DFT results

## SiGe in P3m1
GW (G0W0 from PBE) results
calculated smallest direct gap: 0.898 eV

## 1T-HfSe2 in P-3m1
LDA results
remark: doubtful: the gap is so narrow that the bands may be crossed or inverted
calculated smallest direct gap: 1.191 eV
expt.: smallest direct gap 2.02 eV (1T, reflectivity)

## cubic scandium lead bismuth oxide (ScPb2BiO6) in Fm-3m, No. 225
HSE06 results
calculated smallest direct gap: 3.244 eV

## monoclinic ordered Ga0.5Al0.5P0.25As0.75 in Cm, No. 8, +2% uniaxial strain along [100], other dimensions held
HSE06@PBE results
calculated smallest direct gap: 1.733 eV

## tetragonal ordered ZnS0.5Se0.5 in P-4m2, No. 115, +1% biaxial strain in the (001) plane
PBEsol results
calculated smallest direct gap: 1.326 eV

## monoclinic In2Al2S5O in C2, No. 5, +2% uniaxial strain along [100]
PBEsol results
calculated smallest direct gap: 0.692 eV

## rhombohedral ordered Ga1.5Al0.5O3 in R3, No. 146, -1% biaxial strain in the (0001) plane
PBE results
calculated smallest direct gap: 3.337 eV
expt.: Ga1.5Al0.5O3 (alloy, monoclinic beta, C2/m): band gap 5.15 eV (film, XPS energy loss onset)

## WMoS4, sheet, on the lattice of WMoSe4
HSE03 results
calculated smallest direct gap: 1.741 eV

## YIn5N6 in P2/m, on the lattice of YSc5N6
HSE06 results
calculated smallest direct gap: 1.796 eV

## 4H-SiC in P63mc, No. 186, -1.5% biaxial strain in the (0001) plane
GFN1-xTB (tight binding) results
calculated smallest direct gap: 3.078 eV
expt.: unstrained SiC (cubic, F-43m): smallest direct gap 6.0 eV (300 K)

## K3NaCr2O8 in P-3m1
HSE06 results
calculated smallest direct gap: 4.424 eV

## Sn2BiNbO6 in Amm2
PBEsol results
calculated smallest direct gap: 2.221 eV

## cubic ZnSO4 in F-43m, No. 216
PBEsol+U results
calculated smallest direct gap: 5.187 eV

## w-BN in P63mc
PW91 results
calculated smallest direct gap: 8.337 eV
expt.: BN (hexagonal (layered), P63/mmc): smallest direct gap 6.42 eV (film, 300 K, photocurrent excitation spectroscopy)

## ScPb2TaO6 in Amm2
r2SCAN results
calculated smallest direct gap: 3.355 eV

## Ga3AlAs4 in P-4m2, +1% biaxial strain in the (001) plane
PBE0+D4 results
calculated smallest direct gap: 2.020 eV
expt.: Ga0.75Al0.25As (alloy, F-43m): band gap 1.81 eV (film, 300 K, direct, reflectivity)

## tetragonal ordered Sn0.5Ge0.5O in P4/nmm, No. 129
PBE0@PBE results
calculated smallest direct gap: 3.299 eV

## wurtzite MgTe
PBEsol results
calculated smallest direct gap: 2.255 eV
expt.: band gap 3.49 eV (β, wurtzite, direct)

## tetragonal ordered Sc0.5Ga0.25Al0.25N in P4/mmm, No. 123
GW (G0W0 from PBE) results
calculated smallest direct gap: 1.726 eV

## xenotime YPO4, +4.5% shear strain between [100] and [001]
HSE06@PBE results
calculated smallest direct gap: 8.041 eV
expt.: unstrained YPO4 (I41/amd): optical gap 8.55 eV (powder, 7 K, exciton peak in VUV luminescence excitation spectrum)

## MgSc2GeO6 in P21/c, at 5 GPa
PBEsol results
calculated smallest direct gap: 4.538 eV

## orthorhombic zinc bismuth titanium oxide (ZnBi2TiO6) in Amm2, No. 38
PBE results
calculated smallest direct gap: 2.967 eV

## zinc-blende MgSe
HSEsol results
calculated smallest direct gap: 3.527 eV
expt.: band gap 4.0 eV (zincblende)

## monoclinic indium gallium nitride (InGa5N6) in Cm, No. 8, +1% uniaxial strain along [001]
r2SCAN results
calculated smallest direct gap: 1.516 eV

## antifluorite K2Se in Fm-3m
HSE06@PBE results
calculated smallest direct gap: 3.154 eV

## trigonal Zn3S2Se in P3m1, No. 156
HSE06@PBE results
calculated smallest direct gap: 2.681 eV

## tetragonal strontium chromium oxide (SrCrO4) in I41/amd, No. 141
HSE06 results
calculated smallest direct gap: 3.769 eV

## monoclinic B8N7P in Cm, No. 8, -0.8% uniaxial strain along [100]
RPBE results
calculated smallest direct gap: 1.021 eV

## orthorhombic SnGe2O6 in C222, No. 21, on the lattice of SnSi2O6
HSE06@PBE results
calculated smallest direct gap: 4.597 eV

## rhombohedral ordered CdSe0.5Te0.5 in R3m, No. 160
PBEsol results
calculated smallest direct gap: 0.148 eV

## anatase-type ZrO2
r2SCAN results
calculated smallest direct gap: 4.693 eV
expt.: ZrO2 (monoclinic, P21/c): smallest direct gap 5.3 eV (electron energy loss spectroscopy)

## monoclinic Y3In2Al2GaN8 in Cm, No. 8, +2.4% uniaxial strain along [100], other dimensions held
PBE0+D3(BJ) results
calculated smallest direct gap: 3.156 eV